First-principles data

At the r2SCAN level, tetragonal Ca₂Pt₇GaSi₃ (I4̄m2) shows a density of states within about 0.4 eV of the Fermi level of 0.263 states/eV per atom.
At the HSE12s level, tetragonal Fe₄CoGa(101) surface (P4/mmm) (10.8-Å-thick slab) shows a calculated band gap of 0.00 eV.
At the PET-OMat-S (machine-learned potential) level, the (110) surface of Ni5In3Sn2 (Cmcm) (7.9 Å film) shows a surface energy of 1.18 J/m2.
According to PBEsol+U, double perovskite In₂MnNiO₆ has a largest spin moment on one atom of 3.032 μB. Measurements on it find an ordered moment of 3 μB (for Mn, 1.5 K, neutron powder diffraction).
At the r2SCAN+D3(BJ) level, the In(Sn) defect in trigonal Hf₂SnS₃Se₃ (P3m1) (on 1 of 4 sublattice sites) shows a substitution energy of 0.46 eV.
According to OFR2, MgYAuCu (F-43m) has a density of states within about 0.4 eV of the Fermi level of 0.598 states/eV per atom.
At the HSE06 level, the Ga(Hg) defect (site 1 of 2) in trigonal Hg₂Zn₄S₅Se (P3m1) (on 1 of 6 sublattice sites) (remark: doubtful: the k-mesh, or the interpolation on it, may be too coarse) shows a calculated widest gap near the Fermi level of 1.133 eV.
At the vdW-DF2 level, the (001) surface of Pt3AgCu8 (C2/m) (19.2 Å film) shows a density of states within about 0.2 eV of the Fermi level of 0.323 states/eV per atom.
At the r2SCAN+SOC level, the Al(Ca)× defect (12-fold site) in monoclinic Ca₃Ga₄Al₂ (C2/m) (27-atom supercell, elemental reference states) (remark: doubtful: it includes the strain energy of another functional's geometry) shows a defect formation energy of 2.70 eV.
At the HSE06 level, the Cl(Se) defect (site 1 of 5) in trigonal Pt₄SSe₅Te₂ (P3m1) (on 1 of 15 sublattice sites) shows a density of states within about 0.4 eV of the Fermi level of 0.240 states/eV per atom.
At the optB88-vdW level, the (11-20) surface of CoNi2InSb (P-6m2) (6.2 Å film) shows a calculated band gap of 0.00 eV.
According to PBEsol, a thin film exposing the (001) face of IrNiO₄ (thickness: approx. 10 Å, indexing: ordered cell) has a lattice constant a of 4.279 Å, a lattice constant b of 5.385 Å, a mean distance to the nearest neighbour of 1.861 Å and a height between the outermost atoms of 9.081 Å.
According to r2SCAN, a neutral Ag interstitial in Ca2AgTeO6 (P1) (30-atom cell) has a density of states within about 0.4 eV of the Fermi level of 0.217 states/eV per atom.
According to HSE12s, cubic BaRuIn₃ (Pm3̄m) has a density of states within about 0.4 eV of the Fermi level of 0.477 states/eV per atom.
According to r2SCAN+D3(BJ), a neutral Se vacancy (next to 1 Mo and 2 Re) in Mo3ReS4Se4 (Pmm2) (24-atom cell, from the pure elements) has a defect formation energy of 1.83 eV.
At the HSE06 level, the Mn(Ti) defect in hexagonal ZrTiAs₂ (P6₃mc) (on 1 of 8 sublattice sites) shows a density of states within about 0.4 eV of the Fermi level of 0.346 states/eV per atom, a spin polarisation near the Fermi level of 3.42 %, a net spin moment of the cell of 4.537 μB and a largest spin moment on one atom of 4.291 μB.
According to r2SCAN, the Zn(Ga) defect (site 1 of 3) in tetragonal Sr₂Pd₃AuGa₄ (P4̄m2) (on 1 of 16 sublattice sites) has a lattice constant a of 4.489 Å, a lattice constant c of 10.09 Å, a mean distance from the doped site to its 4 nearest neighbours of 2.590 Å and a change in volume per atom of -0.021 %.
At the LDA level, Cu substituting for Pt in a sheet of PtPdTe3S (1 in 4) (remark: doubtful) shows a work function of 4.80 eV.
According to HISS, the V(Ni)× defect in rhombohedral MnNi₂Al₄ (R3̄m) (28-atom supercell) has a density of states within about 0.4 eV of the Fermi level of 0.226 states/eV per atom, a spin polarisation near the Fermi level of 18.82 %, a net spin moment of the cell of 15.12 μB and a largest spin moment on one atom of 4.021 μB.
At the PBEsol level, Pd5Ag (Cmmm) shows a volume of 14.9 Å³/atom.
At the MS-PBEl level, monoclinic Zr₂VN₂(110) surface (C2/m) (8.2-Å-thick slab) (remark: doubtful: it includes the strain energy of another functional's geometry) shows a surface energy of 2.55 J/m2.
According to PBEsol, monoclinic Pd₅Te₂ (C2/m) (remark: without LO-TO splitting) has a top optical phonon of 191 cm-1.
According to r2SCAN, Zn substituting for Ag in Ag2CdSnS3Se (Cm) (1 in 8) has a lattice constant a of 8.296 Å, a lattice constant b of 8.220 Å, a lattice constant c of 7.228 Å, a mean distance from the doped site to its 4 nearest neighbours of 2.394 Å and a change in volume per atom of -0.419 %.
According to r2SCAN+rVV10, Ge substituting for Al in La2FeAlO6 (C2/m) (1 in 4) (remark: not the ground state) has a calculated widest gap near the Fermi level of 1.319 eV and a calculated gap between filled and empty levels of 0.000 eV.
According to HSE06, rhombohedral Mg₂CdZnTe₄(112̄0) surface (R3m) (6.7-Å-thick slab) has an ionization energy of 5.97 eV.
At the optB88-vdW level, tetragonal Zr₄CN(110) surface (I4₁md) (10.8-Å-thick slab) shows a calculated band gap of 0.00 eV.
According to HSE06, Ti6AlSnC2 (Fm-3m) has an energy of formation of -0.68 eV/atom.
At the HSE06+D3 level, a sheet of W2S3Se (Pc) (2 layers) shows a cleavage energy of 0.38 J/m2.
According to PBEsol, tetragonal ScHfRhZn(110) surface (P4mm) (4.6-Å-thick slab) has a density of states within about 0.2 eV of the Fermi level of 1.028 states/eV per atom.
According to r2SCAN+D3(BJ)-ATM, the Ga(B) defect in tetragonal Mg₂Ir₅B₂Ge (P4/mbm) (on 1 of 8 sublattice sites) has a substitution energy of 2.15 eV.
At the MS1 level, tetragonal Ba₂Zn(110) surface (I4/mmm) (14.3-Å-thick slab) shows a work function of 2.42 eV.
According to PBEsol, tetragonal Pt₃AuZn₄(110) surface (P4/mmm) (10.1-Å-thick slab) has a work function of 4.85 eV.